{"compound": "tetragonal FePO4", "space_group": "I41/a, #88", "system": "at 6 GPa", "method": "PBEsol+SOC", "largest spin moment on one atom [μB]": 4.028, "largest orbital moment on one atom, in size [μB]": 0.022, "lab value": "FePO4 (Pnma): ordered moment 4.15 μB (for Fe, at 2 K, by neutron diffraction, on a powder)"}
{"compound": "rhombohedral Ti2Se3", "space_group": "R-3m, #166", "method": "SevenNet-l3i5 (machine-learned potential)", "remark": "doubtful: it includes the strain energy of another functional's geometry", "energy of formation [eV/atom]": -1.10}